r2SCAN meta-GGA gives InAl2As3 in P3m1, #156 (remark: without LO-TO splitting) a highest zone-center phonon frequency of 372 cm⁻¹.
Experimentally, unstrained AlSb (F-43m) has a highest zone-centre phonon of 319 cm⁻¹ (infrared reststrahlen reflectivity). DFT (PBE) gives AlSb in F-43m, #216 (biaxially strained by +2% in the (001) plane) (remark: without LO-TO splitting) a highest zone-center phonon frequency of 296 cm⁻¹.
MACE-MPA-0 (machine-learned potential) gives Cd2HfSnO6 in P4/mmm (remark: without LO-TO splitting) a highest zone-center phonon frequency of 779 cm⁻¹.
DFT (PBEsol) predicts that TlCu3O2 in R-3m, #166 (remark: without LO-TO splitting) has a highest zone-center phonon frequency of 638 cm⁻¹.
EAM (force field) predicts that TiAu3Al8 in C222, #21 (remark: without LO-TO splitting) has a highest zone-center phonon frequency of 270 cm⁻¹.
DFT (PBE) predicts that PbC3O8 in Cmmm, #65 (remark: without LO-TO splitting) has a highest zone-center phonon frequency of 1262 cm⁻¹.
DFT (PBEsol) predicts that ordered Ga0.25Al0.75N in P3m1, #156 (remark: without LO-TO splitting) has a highest zone-center phonon frequency of 806 cm⁻¹.
DFT (PBEsol) predicts that Rb2TaNbO6 in Fm-3m, #225 (remark: without LO-TO splitting) has a highest zone-center phonon frequency of 851 cm⁻¹.
DFT (PBEsol) predicts that MgCdZnTe3 in P3m1 (remark: without LO-TO splitting) has a highest zone-center phonon frequency of 266 cm⁻¹.
rigid-ion Morse (force field) predicts that Ba2ZrSnO6 in P4/mmm, #123 (remark: without LO-TO splitting) has a highest zone-center phonon frequency of 839 cm⁻¹.
SevenNet-l3i5+D3(BJ) (machine-learned potential) gives InGaB2N4 in P-42m (remark: without LO-TO splitting) a highest zone-center phonon frequency of 849 cm⁻¹.
As measured, Cu2O (Pn-3m) has a highest zone-centre phonon of 605 cm⁻¹ (cuprite, single crystal, infrared reflectance with Kramers-Kronig transformation). DFT (PBEsol) gives cuprite Cu2O (remark: without LO-TO splitting) a highest zone-center phonon frequency of 661 cm⁻¹.
PBE+D3(BJ) gives HfPtS2Se2 in Pm, #6 (-3% [010] uniaxial strain, lateral dimensions fixed) (remark: without LO-TO splitting) a highest zone-center phonon frequency of 340 cm⁻¹.
SevenNet-l3i5 (machine-learned potential) predicts that KCuI3 in P6_3/mmc, #194 (remark: without LO-TO splitting) has a highest zone-center phonon frequency of 123 cm⁻¹.
DFT (PBE) predicts that β-MoGe2 in I4/mmm, #139 (remark: without LO-TO splitting) has a highest zone-center phonon frequency of 258 cm⁻¹.
MEAM (force field) predicts that B2 CoFe ((001) in-plane biaxial strain of +2%, no out-of-plane cell relaxation) (remark: without LO-TO splitting) has a highest zone-center phonon frequency of 266 cm⁻¹.
DFT (PBEsol) predicts that YAlO3 in R3m (remark: without LO-TO splitting) has a highest zone-center phonon frequency of 674 cm⁻¹.
r2SCAN meta-GGA gives Li2PdAu in Fm-3m, #225 (remark: without LO-TO splitting) a highest zone-center phonon frequency of 426 cm⁻¹.
PET-OMAD-S (machine-learned potential) gives Sr6N2BiAs in Fm-3m, #225 (with the lattice vectors of Sr6N2BiSb) (remark: without LO-TO splitting) a highest zone-center phonon frequency of 417 cm⁻¹.
MACE-MPA-0 (machine-learned potential) predicts that HfWTi2O8 in Cm, #8 (remark: without LO-TO splitting) has a highest zone-center phonon frequency of 787 cm⁻¹.
DFT (PBEsol) gives Ba2HfZrO6 in P4/mmm, #123 (+0.75% axial strain in the [001] direction) (remark: without LO-TO splitting) a highest zone-center phonon frequency of 701 cm⁻¹.
PBE+D3(BJ) gives WMoSe4 in P-6m2 (-1.5% biaxial strain in the (0001) plane) (remark: without LO-TO splitting) a highest zone-center phonon frequency of 353 cm⁻¹.
PET-MAD-S 1.6 (machine-learned potential) predicts that Cu3TaAs2I2 in Cmm2, #35 (at 3 gigapascals) (remark: without LO-TO splitting) has a highest zone-center phonon frequency of 285 cm⁻¹.
DFT (PBEsol) gives cubic Laves phase MgCu2 (at 10 gigapascals) (remark: without LO-TO splitting) a highest zone-center phonon frequency of 369 cm⁻¹.
In the lab, ZrC (Fm-3m) shows a zone-centre TO phonon of 13 THz (zone-centre optical mode, TO and LO not distinguished). r2SCAN meta-GGA predicts that rock-salt ZrC in Fm-3m (remark: without LO-TO splitting) has a highest zone-center phonon frequency of 404 cm⁻¹.
Stillinger-Weber (force field) predicts that CdZnSeTe in P3m1, #156 ((0001) in-plane biaxial strain of +1%, no out-of-plane cell relaxation) (remark: without LO-TO splitting) has a highest zone-center phonon frequency of 295 cm⁻¹.
PET-OMat-S (machine-learned potential) predicts that PbHgTe2 in R-3m, #166 (remark: without LO-TO splitting) has a highest zone-center phonon frequency of 101 cm⁻¹.
SevenNet-l3i5 (machine-learned potential) predicts that Ba2SnPbO6 in P4/mmm, #123 (remark: without LO-TO splitting) has a highest zone-center phonon frequency of 593 cm⁻¹.
MACE-MPA-0 (machine-learned potential) predicts that ordered Sn0.5Si0.5O2 in Ima2, #46 (remark: without LO-TO splitting) has a highest zone-center phonon frequency of 1047 cm⁻¹.
Tersoff (force field) gives ordered Ge0.75Si0.25 in P-6m2, #187 (-2% axial strain in the [0001] direction) (remark: without LO-TO splitting) a highest zone-center phonon frequency of 516 cm⁻¹.
r2SCAN meta-GGA gives PtS in P42/mmc (+3.6% shear strain between [110] and [001]) (remark: without LO-TO splitting) a highest zone-center phonon frequency of 471 cm⁻¹.
GFN1-xTB (tight binding) gives VN in P6_3/mmc, #194 ((0001) in-plane biaxial strain of -3%, no out-of-plane cell relaxation) (remark: without LO-TO splitting) a highest zone-center phonon frequency of 412 cm⁻¹.